Computed values

Crystal; Symmetry; Theory; Volume [Å³ per atom]; observed
Pd; Fm-3m; PBE; 15; volume = 14.71 Å³/atom (diffraction)